With DFT-r2SCAN, we obtain for YCuPb (space group P63mc, No. 186) a lattice parameter along the a axis of 4.578 Å, a cell parameter along the c axis of 7.404 Å, a density ρ of 8.887 g/cm³, an average nearest-neighbour interatomic distance of 2.805 Å and a minimum atomic pair distance r_min of 2.742 Å. When it is measured, a = 4.559, c = 7.333 Å (X-ray powder diffraction). Calculations on Rh_In in B2 PdIn (12.5% Rh) with DFT-r2SCAN yield a lattice parameter along the a axis of 3.240 Å, an average of the 8 shortest interatomic distances from the doping site of 2.813 Å and a volumetric strain based on volume per atom of -2.457 %. Calculations on C substituting for P in KPbP (space group P63mc) (12.5% C) with DFT-r2SCAN yield a lattice parameter along the a axis of 4.135 Å, a cell parameter along the c axis of 12.36 Å, an average of the 3 shortest interatomic distances from the doping site of 2.429 Å and a volumetric strain based on volume per atom of -2.850 %. With DFT-HSE06, we obtain for Ni_Zr in ZrGeO4 (space group I41/a, No. 88) (1 in 4) a lattice parameter along the a axis of 4.798 Å, a cell parameter along the c axis of 10.67 Å, an average of the 8 shortest interatomic distances from the doping site of 2.193 Å and a volumetric strain based on volume per atom of -1.623 %. Calculations on ordered Ga2S1.5Te1.5 (space group Cm, No. 8) with r²SCAN+D3(BJ) yield a lattice parameter along the a axis of 19.99 Å, a b of 3.650 Å, a cell parameter along the c axis of 7.023 Å, a density ρ of 4.983 g/cm³, an average nearest-neighbour interatomic distance of 2.449 Å and a conventional unit cell angle β of 99.66 deg. With DFT-r2SCAN, we obtain for Hf_Ca in Ca2Zn3InGa4 (space group C222, No. 21) (1 in 6) a lattice parameter along the a axis of 5.863 Å, a b of 5.868 Å, a cell parameter along the c axis of 11.21 Å, an average of the 16 shortest interatomic distances from the doping site of 3.308 Å and a volumetric strain based on volume per atom of -2.533 %. With DFT-r2SCAN, we obtain for Al substituting for Te (4-fold site) in Ga2Te5 (space group I4/m) (1 in 20) a lattice parameter along the a axis of 8.098 Å, a cell parameter along the c axis of 6.914 Å, an average of the 4 shortest interatomic distances from the doping site of 2.760 Å and a volumetric strain based on volume per atom of -1.375 %. Calculations on Bi substituting for Se (site 4 of 4) in MgZn2Se2Te (space group P3m1) (1 in 12) with DFT-r2SCAN yield a lattice parameter along the a axis of 4.186 Å, a cell parameter along the c axis of 20.84 Å, an average of the 4 shortest interatomic distances from the doping site of 2.720 Å and a volumetric strain based on volume per atom of 1.655 %. With DFT-PBEsol, we obtain for Mn_Fe (next to 8 Fe) in Fe5Si3 (space group Im-3m, No. 229) (5% Mn) a lattice parameter along the a axis of 5.484 Å, an average of the 8 shortest interatomic distances from the doping site of 2.376 Å and a volumetric strain based on volume per atom of 0.094 %. With DFT-PBEsol, we obtain for AgCu7 (space group P2/m) a lattice parameter along the a axis of 2.609 Å, a b of 10.54 Å, a cell parameter along the c axis of 3.503 Å, a density ρ of 9.532 g/cm³, an average nearest-neighbour interatomic distance of 2.516 Å and an average distance from Ag to its 12 nearest neighbors of 2.665 Å. With DFT-PBEsol, we obtain for MnFeNi14 (space group P4/mmm, No. 123) a lattice parameter along the a axis of 4.918 Å and a cell parameter along the c axis of 6.970 Å. Calculations on Hf2CoNi3Si4 (space group P-4m2) with DFT-r2SCAN yield a lattice parameter along the a axis of 3.729 Å and a cell parameter along the c axis of 9.588 Å. With DFT-r2SCAN, we obtain for Mg2LaZn4 (space group I4/mmm, No. 139) a lattice parameter along the a axis of 6.958 Å and a cell parameter along the c axis of 5.598 Å. Calculations on Zn_Ag (site 2 of 2) in 4H-Ag (1 in 36) with DFT-r2SCAN yield a lattice parameter along the a axis of 2.899 Å, a cell parameter along the c axis of 9.477 Å, an average of the 12 shortest interatomic distances from the doping site of 2.871 Å and a volumetric strain based on volume per atom of -0.490 %. Calculations on BaPdSn3 (space group I4mm) with DFT-r2SCAN yield a lattice parameter along the a axis of 4.926 Å and a cell parameter along the c axis of 11.25 Å. In experiments on it, a = 4.879 Å (X-ray powder diffraction). Calculations on Br substituting for O (4-fold site) in PbO2 (space group Pnma) (1 in 16) with DFT-r2SCAN yield a lattice parameter along the a axis of 9.745 Å, a b of 3.445 Å, a cell parameter along the c axis of 5.663 Å, an average of the 4 shortest interatomic distances from the doping site of 2.830 Å and a volumetric strain based on volume per atom of 18.12 %.